{"compound": "TiCoZnSb2", "space_group": "Pm", "method": "PET-MAD, harmonic, on a structure that the potential relaxed and DFT didn't", "lowest Γ-point optical phonon frequency from a machine-learned potential (negative if imaginary) [cm^-1]": 4, "ω_max(Γ) (MLIP, no LO-TO splitting) [cm^-1]": 309, "lowest cell-doubling zone-boundary phonon frequency (MLIP, imaginary modes shown as negative) [cm^-1]": -3, "phonon ω_max (MLIP) [cm^-1]": 317}
{"compound": "BiTiOsO6", "space_group": "R3", "system": "(10-11) surface", "method": "DFT-r2SCAN", "remark": "perhaps lowered by a distortion", "surface energy σ [J m⁻²]": 0.9}
{"compound": "Mg2HfV", "space_group": "P4/nmm", "method": "DFT-r2SCAN", "site magnetic moment (max.) [μ_B]": 1.36, "energy advantage of parallel spin alignment over the best alternative arrangement [meV per magnetic atom]": -25}
{"compound": "tin(II) chloride phosphate (Sn2(PO4)Cl)", "space_group": "Ama2", "system": "reaction: cathode_Li", "method": "the RPA on a reaction (on r2SCAN's orbitals)", "RPA average voltage vs. Li down to 1.5 V [V]": 2.60}
{"compound": "RuTaO5", "space_group": "Cc", "method": "r2SCAN+rVV10", "cell volume per atom [Å³/atom]": 11}
{"compound": "HgMoSe2", "space_group": "R3m", "method": "AFQMC on cohesion (with the RPA's size correction)", "AFQMC atomization energy per atom [eV/atom]": 3.77, "proportion of the cohesion energy arising from correlation effects [%]": 90}
{"compound": "Ag2InGaSe4", "space_group": "I-4", "method": "G0W0 with the Wannier-Mott model (from r2SCAN)", "remark": "with the binding by the Wannier-Mott model", "computed E_g^opt (G0W0+BSE) [eV]": 1.19, "lowest G₀W₀-BSE excitation energy at Q = 0 [eV]": 1.19, "experiment": "AgGa0.5In0.5Se2 (alloy, I-42d): band gap = 1.4 eV (optical transmission edge)"}
{"compound": "La2SiOSe4", "space_group": "P21", "system": "no spin", "method": "r2SCAN+rVV10", "E_form [eV/atom]": -2.0}
{"compound": "U3N5", "space_group": "P21/c", "method": "DFT-r2SCAN", "ρ_calc [g/cm3]": 11.32, "decomposition energy (negative if stable) [meV/atom]": -10, "energy of cohesion [eV/atom]": 6.72}
{"compound": "K2Pd3Ge", "space_group": "R-3m", "method": "derived from VASP (r2SCAN-L) and from the RPA on formation and cohesion (on r2SCAN's orbitals)", "RPA–DFT formation energy discrepancy [eV/atom]": 0.03}
{"compound": "Tc5RuSb", "space_group": "P21/m", "method": "DFT-r2SCAN", "ρ_calc [g/cm3]": 10.77, "decomposition energy (negative if stable) [meV/atom]": 79, "energy of cohesion [eV/atom]": 5.73, "N(E_F) [per eV per atom]": 0.81}
{"compound": "Mn2NiPdCu4", "space_group": "P4/mmm", "method": "DFT-r2SCAN", "net spin moment [μ_B/atom]": 0.0}
{"compound": "BaInAlSi", "space_group": "I4/mmm", "method": "DFT-r2SCAN", "cell volume per atom [Å³/atom]": 30}
{"compound": "LuTa7O19", "space_group": "P-6c2", "system": "(10-11) surface", "method": "DFT-r2SCAN", "surface energy σ [J m⁻²]": 1.4}
{"compound": "LiBa3RuNb4O15", "space_group": "Pmc21", "system": "(111)-oriented surface", "method": "DFT-r2SCAN", "surface energy σ [J m⁻²]": 1.0}
{"compound": "MgSn5N4", "space_group": "P-6m2", "method": "r2SCAN+rVV10", "ρ_calc [g/cm3]": 7.01, "decomposition energy (negative if stable) [meV/atom]": 71, "energy of cohesion [eV/atom]": 4.00, "N(E_F) [per eV per atom]": 0.11}